DFT results

At the DFT (r2SCAN) level, Ba16Ag8Sc7AlO32 [I4/mmm] shows a formation enthalpy of -2.7 eV/atom.
According to DFT (r2SCAN), Fe2Zn [P-3m1] has a formation enthalpy of 0.0 eV/atom.
At the DFT (r2SCAN) level, LiMgPdAl [F-43m] shows a formation enthalpy of -0.6 eV/atom.
According to r2SCANh, Bi23Ge2AsO40 [P1] has a formation enthalpy of -1.3 eV/atom.
According to r2SCAN+rVV10, Cs2NaYCl6 [Fm-3m] has a formation enthalpy of -2.5 eV/atom. In experiments on it, the formation enthalpy is -2400 kJ/mol (ideal cryolite (elpasolite), cubic, single crystal, 298 K, solution calorimetry with thermochemical cycle).
At the DFT (r2SCAN) level, Pt7SnSi2 [I4/mmm] shows a formation enthalpy of -0.6 eV/atom.
According to r2SCANh, ZrSn24Ge7O40 [P1] has a formation enthalpy of -1.5 eV/atom.
At the DFT (r2SCAN) level, Sr8Y3Cu8Nb4SiO32 [P1] shows a formation enthalpy of -2.5 eV/atom.
According to DFT (r2SCAN), Ba2NbO4 [I4/mmm] has a formation enthalpy of -3.0 eV/atom.
At the r2SCAN+U level, K2Ni2TeO6 [C2/m] shows a formation enthalpy of -1.5 eV/atom.
According to DFT (r2SCAN), 6H-CaAlSi [P63/mmc] has a formation enthalpy of -0.4 eV/atom.
At the DFT (PBEsol) level, Pd7Te [Fm-3m] shows a formation enthalpy of -0.1 eV/atom.
According to r2SCAN+D4, UNBr [R-3m] has a formation enthalpy of -1.8 eV/atom.
At the DFT (r2SCAN) level, Th2Fe3B6 [Cmmm] (no spin) shows a formation enthalpy of -0.3 eV/atom.
At the DFT (r2SCAN) level, CaHf(BO3)2 [R-3] shows a formation enthalpy of -3.2 eV/atom.
At the hybrid DFT (HSE06) level, Al2SbP [I-42d] shows a formation enthalpy of -0.5 eV/atom.
At the DFT (r2SCAN) level, Heusler Rh2MnGe shows a formation enthalpy of -0.6 eV/atom.
At the r2SCAN+rVV10 level, Sr3Ge2O7 [I4/mmm] shows a formation enthalpy of -2.7 eV/atom.
At the DFT (r2SCAN) level, ErNi2B [P6222] shows a formation enthalpy of -0.6 eV/atom.
At the r2SCAN+rVV10 level, PbSBr [C2/m] shows a formation enthalpy of -0.7 eV/atom.
According to r2SCAN+rVV10, Li2Ba2Se3 [R-3m] has a formation enthalpy of -1.9 eV/atom.
At the DFT (r2SCAN) level, YIr2B2 [Fddd] shows a formation enthalpy of -0.8 eV/atom.
According to HSE06+D3, Cu2GaAlS4 [I-4] has a formation enthalpy of -0.8 eV/atom.
At the DFT (r2SCAN) level, Pd3Se2 [R32] shows a formation enthalpy of -0.3 eV/atom.
At the r2SCAN+rVV10 level, Y5GeTe4 [I4/m] shows a formation enthalpy of -1.5 eV/atom.
At the r2SCAN+rVV10 level, ThNCl [P4/nmm] shows a formation enthalpy of -2.5 eV/atom.
According to r2SCAN+rVV10, Sc4As3Te [Cmmm] has a formation enthalpy of -1.6 eV/atom.
At the r2SCAN+rVV10 level, Ge3Te2Se [P-3m1] shows a formation enthalpy of -0.1 eV/atom.
At the DFT (r2SCAN) level, Sr3Pd4In4 [I-43m] shows a formation enthalpy of -0.7 eV/atom.
According to DFT (PBEsol), Ag8In8Te7Se8Cl [C2] has a formation enthalpy of -0.3 eV/atom.
According to r2SCAN0, Ca23Hf4GeO32 [Cm] has a formation enthalpy of -3.3 eV/atom.
According to vdW-DF3-opt2, TmOCl [R-3m] has a formation enthalpy of -3.4 eV/atom. Experimentally, TmOCl (R-3m) has a formation enthalpy of -990 kJ/mol (powder, average of published experimental values).